How well do first-principles methods describe C6H7O3F (P1)?

Volume: calculated: PET-OMat-S+D3(BJ) (machine-learned potential) 8.386 Å³/atom; HSE06+D3 8.28 Å³/atom; r2SCAN+D3(BJ) 8.084 Å³/atom; r2SCAN+rVV10 7.93 Å³/atom; rVV10 8.059 Å³/atom | expt.: 8.39 Å³/atom (150 K, diffraction)